When Y2AsS in #166 is calculated with r²SCAN, from the Fermi surface, the average Drude plasma frequency is 4.93 eV.
We ran r²SCAN on FeB in #63 and found that its formation energy is -0.27 eV/atom. As measured, FeB (orthorhombic, Pnma) has a formation enthalpy of -71.2 kJ/mol.
When Hf3CBi in #63 is calculated with Meep, on r²SCAN+rVV10, the WGP extinction ratio at 193 nm is 24.1 dB and the wire-grid transmission for the passed polarisation at 193 nm is 30 %.
We ran r²SCAN+rVV10 for the defects, against the other code's G0W0 band edges on Cd3Te2Se in #9 and found that its p-type doping limit above the G0W0 VBM is 0.37 eV and its E_CBM(G0W0) − E_F at the n-type doping limit is -0.87 eV.
When FeZn3 in #221 is calculated with G0W0 from PBEsol, the τ_e at 2 eV (G₀W₀, PBEsol starting point) is 4.2 fs, the PBEsol+G₀W₀ inelastic mean free path (IMFP) of 2 eV electrons is 3.8 nm, the PBEsol+G₀W₀ inelastic mean free path (IMFP) of 5 eV electrons is 2.3 nm, the hole lifetime at 2 eV (G0W0 on PBEsol) is 3.3 fs, the hole inelastic mean free path at 2 eV (G0W0 on top of PBEsol) is 1.1 nm and the ratio of majority-spin to minority-spin electron inelastic mean free paths at 2 eV (G0W0 on PBEsol) is 3.7.
When Fe3Pt4Ga in #47 is calculated with r²SCAN, with independent particles, the extinction coefficient κ of the film at a wavelength of 365 nm is 3.06 and the index of refraction of the film at 365 nm is 2.45.
When Ta2Se in P4/nmm is calculated with r²SCAN, the intermediate principal plasma energy normalized to the largest is 1, the flat-surface absorptance averaged over the solar spectrum is 45 %, the T_vis (daylight, 10 nm thick film) is 31 %, the localized surface plasmon resonance quality factor −ε_1/ε_2 at 633 nm is 0.10, the reflectance at 633 nm is 53 % and the reflectance difference between polarizations at 633 nm is 7 points.
We ran HSE on KInSe2 in #122 and found that its theoretical lowest direct bandgap is 2.26 eV and its theoretical band-gap energy (incl. SOC) is 2.22 eV. In the lab, KInSe2 (C2/c) shows a band gap of 2.71 eV (film, UV/visible spectroscopy) and an optical gap of 2.71 eV (at an unstated temperature, from a Tauc plot of absorption, on a film).
We ran r²SCAN+rVV10 on MgZnTe2(100) surface in #115 and found that its γ_surf is 0.44 J m⁻².
When Zr2Fe2Ni5 in #12 (double counting: fixed, bands: r2scan, kelvin: 600) is calculated with r²SCAN+DMFT at 600 K with a fixed double counting, the sensitivity of the electrical resistivity to a factor-of-ten decrease in the assumed scattering rate is 15 % and the κ_el (DMFT, PM phase, T = 600 K) is 14.4 W m⁻¹ K⁻¹.
When Ti6Re5Sn in #71 is calculated with r²SCAN, the intermediate principal plasma energy normalized to the largest is 0.96, the flat-surface absorptance averaged over the solar spectrum is 43 %, the T_vis (daylight, 10 nm thick film) is 15 %, the localized surface plasmon resonance quality factor −ε_1/ε_2 at 633 nm is 0.00, the reflectance at 633 nm is 55 % and the reflectance difference between polarizations at 633 nm is 2 points.
We ran DD-r²SCANH with spin-orbit coupling on NaYS2 in R-3m and found that its E_g^dir − E_g (DD-r2SCANH) is 0.92 eV.
When K2ZrV2O8 in #147 is calculated with r²SCAN+U, the formation energy is -2.74 eV/atom.
We ran Boltzmann equation in r²SCAN+U on Sr5Cu2O8 in #139 and found that its proportion of κ_lat due to intermode phonon tunnelling at 300 K (Boltzmann transport, r²SCAN+U) is 9.13 %, its κ_lat anisotropy (most conductive over least conductive direction) at T = 300 K calculated with r2SCAN+U is 1.2, its lattice thermal conductivity along the least conductive direction at 300 K (r2SCAN+U) is 4.52 W m⁻¹ K⁻¹, its mean relative phonon linewidth at 300 K (r2SCAN+U) is 2.5 % and its Tr(κ_ph)/3 at 300 K from the phonon Boltzmann equation at the r2SCAN+U level is 4.81 W m⁻¹ K⁻¹.
We ran r²SCANh on K3Ta3O6(BO3)2 in #189 and found that its low-frequency dielectric constant is 39.9.
We ran r²SCAN on the (0001) surface of Fe4Co8GaSi3 in R-3m and found that its γ_surf is 2.66 J m⁻².
When MgTa2S4 in #164 is calculated with r²SCAN+rVV10, the cell volume per atom is 17.5 Å³ per atom.
When CuMnO2 in C2/m is calculated with r²SCAN+U, the r2SCAN+U BTE phonon MFP at 50% thermal conductivity accumulation at 300 K is 64.7 nm, the r2SCAN+U BTE 4ph share of heat-carrying phonon scattering at T = 300 K is 14.5 % and the enhancement of lattice thermal conductivity by isotopic purification at 300 K (r2SCAN+U) is 0.86 %.
We ran HSE on La2WO6 in Pmn21 and found that its theoretical E_g is 4.36 eV.
When matlockite-type BiOCl is calculated with r²SCAN, the r2SCAN electron-phonon coupling constant λ at a doping of 0.05 electrons per atom is 0.31, the α²F-weighted log-average phonon energy from r2SCAN with 0.05 excess electrons per atom is 23.5 meV, the superconducting T_c from an anisotropic r2SCAN calculation with 0.05 extra electrons/atom is 0.2 K and the r2SCAN superconducting T_c for n-type doping of 0.05 electrons/atom is 0.1 K.
We ran r²SCAN on Ti3O5 in #63 and found that its net spin moment is 0.25 μB/atom.
When Pr2NdSi2 in P4/mbm is calculated with r²SCAN, the intermediate principal plasma energy normalized to the largest is 0.98, the flat-surface absorptance averaged over the solar spectrum is 48 %, the T_vis (daylight, 10 nm thick film) is 32 %, the localized surface plasmon resonance quality factor −ε_1/ε_2 at 633 nm is 0.00, the reflectance at 633 nm is 48 % and the reflectance difference between polarizations at 633 nm is 4 points.
When spinel HgAl2S4 is calculated with r²SCAN+rVV10, the Debye-averaged speed of sound is 2.99 km/s, the max. P-wave velocity V_P over all directions is 5.96 km/s, the minimum acoustic velocity v_min over all propagation directions is 1.89 km/s, the polycrystalline acoustic impedance is 25.3 MRayl and the minimum lattice thermal conductivity at 300 K (Cahill model) is 0.76 W m⁻¹ K⁻¹.
We ran r²SCAN on TaMo2Be2 in #127 and found that its √⟨v_F²⟩ is 5.08 10⁵ m/s, its plasma frequency for light polarized along a is 3.09 eV, its ω_p,b is 3.09 eV and its plasma energy along the c direction is 5.59 eV.
We ran GGA-PBEsol on LN-type ZnSnO3 and found that its theoretical lowest direct bandgap is 1.25 eV. Measurements on it find a band gap of 3.4 eV.
We ran r²SCAN+rVV10 on X2-Sc2SiO5(110) surface in #15 and found that its γ_surf is 1.32 J m⁻².
We ran r²SCAN on MgCoZn in #115 (remark: the magnetic order is undecided) and found that its largest atom-resolved magnetic moment is 1.80 Bohr magnetons, its saturation magnetization is 0.42 T, its magnitude of the spin polarization at the Fermi level is 37 % and its min(E_non-FM) − E_FM is -1 meV per magnetic atom.
When Ta5Sb4 in #87 is calculated with Ziman's formula (on r²SCAN's electron-phonon coupling, with PBEsol's spin-orbit correction), the (1/ρ)(dρ/dT) of the phonon-limited resistivity at 300 K in r2SCAN with any SOC correction is 0.352 % per K.
When TiCrMn in #38 is calculated with r²SCAN, the formation energy is -0.01 eV/atom.
When Sc3MoN4 in #2 (temperature: 300, grain: 20) is calculated with Boltzmann equation in r²SCAN (remark: without scattering by electrons), the κ_l,avg (300 K, phonon BTE, r2SCAN) is 20.35 W m⁻¹ K⁻¹, the minimum principal component of κ_ph(300 K) from the BTE at the r²SCAN level is 17.77 W m⁻¹ K⁻¹, the ratio of κ_L in the most conductive direction to that in the least conductive at 300 K (Boltzmann transport, r²SCAN) is 1.30 and the r2SCAN orientationally averaged lattice thermal conductivity κ_lat for 20 nm grains at 300 K is 5.21 W m⁻¹ K⁻¹.
When RbTl2NbO4 in #44 is calculated with a thermal average over PBEsol's bands (fitted to HSE06's, with spin-orbit coupling), the HSE06 conductivity effective mass of electrons is 0.703 m0.
When Li7V5O12 in #12 is calculated with r²SCAN+U, the cell volume per atom is 8.7 Å³ per atom.